First-principles data

compound; space group; system; expt.; method; remark; result
ruthenium niobium carbide (Ru2Nb2C3); No. 12; -; -; r²SCAN; -; "distance from carbon to the closest atom in its first coordination shell 2.047 Å; longest C–neighbour distance in the first coordination sphere 2.252 Å"
In4Al2Sb3As3; No. 115; biaxially strained by +1.2% in the (001) plane; -; r²SCAN; -; V/N 30 Å3/atom
C14H8N2; No. 4; at 3 gigapascals; -; TASK; doubtful: this method may have relaxed the cell to another structure than the given one; direction-averaged hole mass mh (harmonic mean) 1.790 m₀
IrCoZn6; Pmm2; -; -; r²SCAN; -; "a-axis length 4.214 Å; b lattice parameter 5.225 Å; c lattice constant 4.757 Å; D_calc 10.20 g/cm^3; ⟨dNN⟩ 2.556 Å"
NiPt intermetallic; No. 10; uniaxially strained by +1% along [001]; unstrained Ni0.5Pt0.5 (alloy, Fm-3m): saturation moment per atom = 0.22 μB (average moment per atom); PBEsol; -; net magnetic moment μ 0.5 μ_B/atom
Sc4SbTeSeS; No. 10; -; -; PBEsol; -; formation energy -1.5 eV atom⁻¹
tungsten cobalt nickel silicide (W2CoNiSi2); No. 166; -; -; RPA@r²SCAN; -; formation energy 0.3 eV atom⁻¹
indium gold tin antimonide (In5Au2SnSb); No. 44; -; -; PET-OMat-S (machine-learned potential); doubtful: it relaxed to a cell whose proportions differ from the given one's by over 8%; formation energy -0.1 eV atom⁻¹
C4H5I3O3; No. 2; at 6 gigapascals; -; r²SCAN+D3(BJ)-ATM+SOC; doubtful; direction-averaged hole mass mh (harmonic mean) 1.255 m₀
titanium chromium telluride (Ti3CrTe6); No. 148; -; -; r²SCAN+rVV10; -; net magnetic moment μ 0.6 μ_B/atom
Ta2RuAl3 intermetallic; No. 194; -; -; PBEsol; -; V/N 15 Å3/atom
chromium iridium telluride (CrIr2Te4); No. 12; -; -; PBEsol+SOC; -; "DOS near EF (about ±0.2 eV) 0.497 states/eV per atom; largest single-site spin moment (m_max) 3.211 μ_B; largest magnitude of the atomic orbital moment μL 0.059 μ_B"
Sr2NiAuAl4 intermetallic; No. 38; -; -; HSE06; -; calculated energy band gap 0.0 eV
molybdenum platinum selenide (MoPt3Se8); No. 12; -; -; LDA; doubtful: it includes the strain energy of another functional's geometry; formation energy -0.3 eV atom⁻¹
InBiSe2; R3m; +1.5% uniaxial strain along [1-100], other dimensions held; -; rSCAN; -; calculated direct band gap 0.569 eV
ZrCo4Cu intermetallic; No. 216; parallel magnetic moments; -; r²SCAN; doubtful; V/N 13 Å3/atom
barium calcium silver oxide (BaCa2Ag3O6); No. 12; -; -; SOGGA; -; DOS near EF (about ±0.4 eV) 0.165 states/eV per atom
TiTaCo3Ir intermetallic; No. 160; -; -; MACE-MPA-0 (machine-learned potential); -; V/N 13 Å3/atom
BeCu2GeSe4; No. 121; -; -; PET-OMAD-S (machine-learned potential); -; bulk modulus B0 70 GPa
silver calcium gallium telluride (AgCa2GaTe4); No. 121; -; -; SevenNet-0 (machine-learned potential); -; formation energy -0.8 eV atom⁻¹
C2H8ClN5O; No. 2; uniaxially strained by -1.5% along [001]; -; rVV10; -; "E(ε) − E(0) 0.284 meV atom⁻¹; uniaxial tensile stress (negative in compression) -0.559 GPa"
Ge3Si3N8; R3; +3% uniaxial strain along [0001], other dimensions held; -; LDA; -; CBM effective mass 0.37 m₀
N-Nb2O5; -; biaxially strained by -1.5% in the (100) plane; -; PET-OMAD-S (machine-learned potential); -; "E(ε) − E(0) 4.727 meV atom⁻¹; mean in-plane stress (negative in compression) -3.578 GPa"
copper nickel sulfide (CuNi3S4); No. 215; -; -; PET-OMat-S (machine-learned potential); -; "GH 19.48 GPa; polycrystalline Young's modulus (Hill) 50.39 GPa; elastic stiffness c11 76.99 GPa; elastic stiffness c12 22.51 GPa; elastic stiffness c44 15.52 GPa; Hill-averaged Poisson ratio 0.293"
Be8CoIrAl2 intermetallic; No. 115; uniaxially strained by +0.5% along [100]; -; r²SCAN; -; "c lattice constant 12.03 Å; D_calc 5.715 g/cm^3; ⟨dNN⟩ 2.233 Å; distance from aluminum to the closest atom in its first coordination shell 2.457 Å; longest Al–neighbour distance in the first coordination sphere 2.646 Å; mean transverse strain ε_trans -0.063 %"
YTi3N4; P63/mmc; -; -; GFN1-xTB (tight binding); -; V/N 10 Å3/atom
tetragonal CaTiO3; No. 140; -; "a = 5.498, c = 7.783 Å (tetragonal, high-temperature phase, between 1498 and 1634 K); CaTiO3 (Pnma): density = 4.1 g/cm³ (293 K)"; HSE06; -; "a-axis length 5.357 Å; c lattice constant 7.747 Å; D_calc 4.062 g/cm^3; ⟨dNN⟩ 2.037 Å; distance from calcium to the closest atom in its first coordination shell 2.430 Å; longest Ca–neighbour distance in the first coordination sphere 2.678 Å"
Ga5AsSb4; No. 82; biaxially strained by +0.75% in the (110) plane; -; PBEsol; -; V/N 28 Å3/atom
NaBaSrO6At; F-43m; -; -; DD-PBE0; -; calculated energy band gap 3.4 eV
PdRu6; R-3m; -; -; PBEsol; -; bulk modulus B0 315 GPa
Hf3TiC2S2; P-3m1; +1.2% biaxial strain in the (0001) plane; -; r²SCAN; -; "a-axis length 3.377 Å; c lattice constant 23.46 Å; D_calc 9.628 g/cm^3; ⟨dNN⟩ 2.358 Å; distance from titanium to the closest atom in its first coordination shell 2.217 Å; longest Ti–neighbour distance in the first coordination sphere 2.217 Å"
CuS2O7; No. 2; at 3 gigapascals; -; CHGNet 0.3.0 (machine-learned potential); doubtful: it relaxed to a cell whose proportions differ from the given one's by over 8%; V/N 12 Å3/atom